Simulation summary

Zn2SbBr in P-4m2 by PET-OMAD-S (machine-learned potential) -> bulk modulus B0 33 GPa
CoCuSn8 in C222, on the lattice of CuPtSn8 by r2SCAN -> average nearest-neighbor distance 2.715 angstrom, ⟨dNN⟩ (Co site, 8-fold coordination) 2.706 angstrom
Cs2TeCl2Br4 in I4/mmm by HSE06 -> average volume per atom 37.5 Å³ per atom
ordered PbGe0.75Sn0.25 in P3m1 by vdW-DF2 -> E_f 0.20 eV atom⁻¹
Pt2AuCu in P4/mmm by PBEsol -> lowest zone-center optical phonon frequency (negative if imaginary) 102.3 1/cm
Ba2CdSbO6 in Fm-3m by HSE06 -> density of states within about 0.2 eV of the Fermi energy 0.647 states/eV per atom
IrRhZnGa in F-43m, (110) in-plane biaxial strain of +3% by HSE06 -> theoretical Eg 0.00 eV
Mg2SrS3 in P-3m1 by PBEsol -> C13 41.35 GPa, C33 126.5 GPa, C44 45.80 GPa, ν_VRH 0.247, longitudinal sound velocity vl (polycrystalline) 6.210 km/s, polycrystalline transverse sound velocity 3.599 km/s
Ta2NbWRu2 in Cmmm, under uniaxial strain of -3% in the [001] direction by r2SCAN -> lowest zone-center optical phonon frequency (negative if imaginary) 101.0 1/cm
Mn2FeAl3 in P4/mmm, applied [001]–[110] shear of +2.25% by PBEsol -> average nearest-neighbor distance 2.461 angstrom, distance from aluminum to the closest atom in its first coordination shell 2.409 angstrom, longest Al bond length in the first coordination shell 3.168 angstrom
AuSnSb2 in Cmmm by AM05 -> density of states within about 0.2 eV of the Fermi energy 0.459 states/eV per atom, mean magnitude of the group velocity on the Fermi surface 9.399 10⁵ m/s
RbNaS in P4/nmm by HSE06 -> crystal density 2.779 g/cm^3, average nearest-neighbor distance 3.005 angstrom, lattice parameter a 4.704 angstrom, lattice constant c 7.588 angstrom, ⟨dNN⟩ (Rb site, 9-fold coordination) 3.508 angstrom [lab value: a = 4.696, c = 7.559 Å (diffraction)]
CsMg4PAs2 in P4/mmm, under 3 GPa pressure by MACE-MPA-0 (machine-learned potential) -> average volume per atom 24.0 Å³ per atom
Ge2PtSe5S in Cm by LDA (remark: doubtful: it includes the strain energy of another functional's geometry) -> E_f -0.29 eV atom⁻¹
Au2HgSiTe4 in I-42m by PET-MAD-S 1.6 (machine-learned potential) -> lowest zone-center optical phonon frequency (negative if imaginary) 13.89 1/cm
F (elemental fluorine) in C2/m, under 3 GPa pressure by r2SCAN-L -> theoretical Eg 2.58 eV